{"formula": "Al3 Ga1 Li4 O8", "sg": "#5", "xc": "PBEsol", "volume [Å³/atom]": 11}
{"formula": "Hf1 N2 O1 Zr1", "sg": "#8", "xc": "PBEsol", "volume [Å³/atom]": 12}
{"formula": "Fe1 Mo1", "sg": "#221", "xc": "rSCAN", "volume [Å³/atom]": 14}
{"formula": "Al3 Co1 Ni1 Pt1", "sg": "#99", "xc": "PET-OMat-S (machine-learned potential)", "volume [Å³/atom]": 13}
{"formula": "Cl3 F1 Li4", "sg": "#221", "xc": "r2SCAN+D3(BJ)-ATM", "volume [Å³/atom]": 15}
{"formula": "C1 Ge1 Si1 Sn1", "sg": "#31", "xc": "PBEsol", "volume [Å³/atom]": 17}
{"formula": "2H-WS2", "sg": "P63/mmc", "xc": "LDA", "volume [Å³/atom]": 17, "experiment": "volume = 17.68 Å³/atom (diffraction)"}
{"formula": "Ti2Pd3", "sg": "Cmcm", "xc": "PBEsol", "volume [Å³/atom]": 15, "experiment": "volume = 15.33 Å³/atom (diffraction)"}
{"formula": "Ag1 Se1", "sg": "#216", "xc": "MACE-MPA-0 (machine-learned potential)", "volume [Å³/atom]": 28}
{"formula": "Bi2 Fe2 O12 Pb2 Ti1 Zr1", "sg": "#5", "xc": "r2SCAN", "remark": "not the ground state", "volume [Å³/atom]": 14}
{"formula": "Cd4SeS2Te", "sg": "Pmm2", "xc": "PBEsol", "volume [Å³/atom]": 28}
{"formula": "Ba2 Mn1 O6 Ti1", "sg": "#123", "xc": "PBEsol", "remark": "not the ground state", "volume [Å³/atom]": 12}
{"formula": "In2Al3PAs4", "sg": "Imm2", "xc": "PBEsol", "volume [Å³/atom]": 24}
{"formula": "Al2SbAs", "sg": "P4mm", "xc": "PBE+D3(BJ)", "volume [Å³/atom]": 23}
{"formula": "ordered InP0.5Sb0.5", "sg": "#156", "xc": "PET-OMAD-S (machine-learned potential)", "volume [Å³/atom]": 30}
{"formula": "Hf3 O8 Si1", "sg": "#65", "xc": "PBEsol", "volume [Å³/atom]": 11}
{"formula": "S1 Te2 Zn3", "sg": "#156", "xc": "PBE", "volume [Å³/atom]": 26}
{"formula": "half-Heusler YAuSn", "xc": "PBEsol", "volume [Å³/atom]": 24, "experiment": "YAuSn (P63mc): volume = 22.87 Å³/atom (diffraction)"}
{"formula": "BaSr2CdFe2O6", "sg": "Cm", "xc": "vdW-DF-cx", "volume [Å³/atom]": 15}
{"formula": "K1 Rb1 S3", "sg": "#36", "xc": "PBEsol", "volume [Å³/atom]": 28}
{"formula": "Fe1 La2 O6 Sc1", "sg": "#148", "xc": "MACE-MPA-0 (machine-learned potential)", "remark": "not the ground state", "volume [Å³/atom]": 13}
{"formula": "Bi2 Se1 Te2", "sg": "#166", "xc": "PBE+D3(BJ)", "volume [Å³/atom]": 32}
{"formula": "Hf1 N3 Zr2", "sg": "#71", "xc": "SevenNet-l3i5 (machine-learned potential)", "volume [Å³/atom]": 12}
{"formula": "TaNbAsP", "sg": "Pc", "xc": "r2SCAN", "volume [Å³/atom]": 17}